## MgHg3S4 [R3m]
MACE-MPA-0+D3(BJ) (machine-learned potential) results
volume per atom: 25 A^3/atom

## Mn-Co compound Mn<sub>4</sub>Co<sub>5</sub> [I4/mmm, tetragonal], [100] axis strained uniaxially by +3.6%
r2SCAN+rVV10 results
volume per atom: 12 A^3/atom

## alpha-BiFeO<sub>3</sub>, biaxial ε<sub>∥</sub> = +1%, (11-20) plane
PBEsol results
volume per atom: 12 A^3/atom
experimental value: unstrained BiFeO3 (R3c): volume 12.48 Å³/atom (diffraction)

## Co<sub>3</sub>AsO<sub>8</sub> [R-3m, rhombohedral], at 20 gigapascals
PET-OMat-S (machine-learned potential) results
volume per atom: 9 A^3/atom

## AlSiO<sub>3</sub> [P-31m, trigonal], [1-100] axis strained uniaxially by +2%
SevenNet-l3i5+D3(BJ) (machine-learned potential) results
volume per atom: 11 A^3/atom

## tungsten tantalum vanadium carbide WTa<sub>2</sub>VC<sub>3</sub> [R3m, rhombohedral]
PBEsol results
volume per atom: 11 A^3/atom

## scandium silver chromium oxide ScAgCr<sub>2</sub>O<sub>8</sub> [I-4m2, tetragonal], at 4 gigapascals
PBEsol results
volume per atom: 12 A^3/atom

## beryllium oxide BeO [P4<sub>2</sub>/mnm, tetragonal], biaxial ε<sub>∥</sub> = +1%, (100) plane
r2SCAN results
volume per atom: 7 A^3/atom
experimental value: unstrained BeO (P42/mnm): volume 6.97 Å³/atom (diffraction)

## TlFeSe2 [C2/m], -1% uniaxial strain along [010]
HSE03 results
remark: not the ground state; doubtful
volume per atom: 26 A^3/atom
experimental value: unstrained TlFeSe2 (C2/m): volume 25.75 Å³/atom (diffraction)

## MgZnS2 [P3m1]
rSCAN results
volume per atom: 21 A^3/atom

## ordered Mg<sub>0.5</sub>Cd<sub>0.5</sub>Y<sub>3</sub>In<sub>2</sub> [P4/mmm, tetragonal]
MACE-MPA-0 (machine-learned potential) results
volume per atom: 27 A^3/atom

## BaGeSi [P213]
SevenNet-0 (machine-learned potential) results
volume per atom: 28 A^3/atom

## Mg<sub>2</sub>Ti<sub>4</sub>CN [P-3m1, trigonal], [0001] axis strained uniaxially by -1%
PBEsol results
volume per atom: 15 A^3/atom

## Ta-Cu compound TaCu [Pm-3m, cubic]
BLYP results
volume per atom: 16 A^3/atom

## CH<sub>4</sub>N<sub>2</sub>Te [P4/nmm, tetragonal]
HSE06+D3(BJ) results
volume per atom: 13 A^3/atom

## ordered Ta<sub>0.5</sub>Nb<sub>0.5</sub>Co<sub>2</sub> [P-6m2, hexagonal]
MACE-MPA-0 (machine-learned potential) results
volume per atom: 13 A^3/atom

## Ti-Ru-Al compound Ti<sub>5</sub>Ru<sub>4</sub>Al [P4/mmm, tetragonal]
MACE-MPA-0 (machine-learned potential) results
volume per atom: 15 A^3/atom

## Ga<sub>2</sub>NAs [R3m, rhombohedral], biaxial ε<sub>∥</sub> = -0.8%, (0001) plane
PBEsol results
volume per atom: 16 A^3/atom

## Cu<sub>2</sub>GeSSe<sub>2</sub> [Cmc2<sub>1</sub>, orthorhombic]
BEEF-vdW results
volume per atom: 22 A^3/atom

## BeZnSeTe [Pmm2, orthorhombic]
PET-OMAD-S (machine-learned potential) results
volume per atom: 22 A^3/atom

## ordered ScTiP<sub>0.5</sub>Sb<sub>0.5</sub> [I4mm, tetragonal]
r2SCAN results
volume per atom: 19 A^3/atom

## Zr6C2N [P-31m]
OFR2 results
volume per atom: 17 A^3/atom

## V-Pd-Pt compound V<sub>3</sub>Pd<sub>2</sub>Pt [P4/mmm, tetragonal], [110] axis strained uniaxially by +0.8%
HSE06 results
volume per atom: 14 A^3/atom

## Ba2Zn7Cd [P-4m2], +2% uniaxial strain along [110]
r2SCAN results
volume per atom: 23 A^3/atom